Calculations on M'-TaYO₄ (initial space group Pc) with HSE06 yield a theoretical band gap of 5.6 eV. In the lab, it shows a band gap of 5.1 eV (powder, absorption edge and luminescence excitation). Calculations on Al₃Ga₃P₄As₂ (Pmm2) with HSE06@PBE yield a theoretical band gap of 2.1 eV. With GW (G0W0 from PBE), we obtain for Ga₃PSb₂ (Imm2) (-2.4% (010) biaxial strain) a theoretical band gap of 0.8 eV. Calculations on ordered Sn₀.₅Si₀.₅O₂ (Pc) (+3% strain applied along the [010] axis) with PBE+D3(BJ)+SOC yield a theoretical band gap of 3.1 eV. With RPBE, we obtain for Co₆TaTi (P4/mmm) a theoretical band gap of 0.0 eV. Calculations on ordered In₁.₅Al₀.₅O₃ (R3) (-3.6% (0001) biaxial strain) with GW (G0W0 from PBEsol) yield a theoretical band gap of 3.6 eV. With PBE+D3(BJ), we obtain for Ga8P7As (R3) (-2% biaxial strain in the (0001) plane) a theoretical band gap of 0.3 eV. Calculations on α-Co (biaxially strained by +1.6% in the (0001) plane, cell otherwise fixed) with PBE yield a theoretical band gap of 0.0 eV. In the lab, unstrained Co (P63/mmc) shows a band gap of 0 eV (a metal, no gap). Calculations on TaBiCd₂O₆ (R3̄) (-3% (0001) biaxial strain) with HSE06@PBE yield a theoretical band gap of 3.2 eV. Calculations on Pd₂KO₃ (R3̄m) (biaxially strained by +1% in the (0001) plane, cell otherwise fixed) with PBE yield a theoretical band gap of 0.3 eV. With r2SCAN+D4, we obtain for ordered AlTe₀.₂₅Se₀.₂₅S₀.₅ (P3m1) (+3% strain applied along the [112̄0] axis) a theoretical band gap of 0.5 eV. With PBEsol, we obtain for tetragonal TiBaO₃ a theoretical band gap of 1.8 eV. In experiments on it, the band gap is 3.3 eV (tetragonal). With PBE0@PBE, we obtain for rutile SnO₂ (+3% strain applied along the [001] axis) a theoretical band gap of 3.3 eV. As measured, unstrained SnO2 (P42/mnm) has a band gap of 3.6 eV (300 K, optical). With PBE, we obtain for ZnO (F4̄3m) (3 GPa) a theoretical band gap of 0.6 eV. As measured, ZnO (zinc blende, F-43m) at ambient pressure has a band gap of 3.27 eV. Calculations on Sc4InAl3N8 (C2/m) with HSE06 yield a theoretical band gap of 2.2 eV. With RPBE, we obtain for a 2D sheet of GeBi₂SeTe₃ a theoretical band gap of 0.3 eV.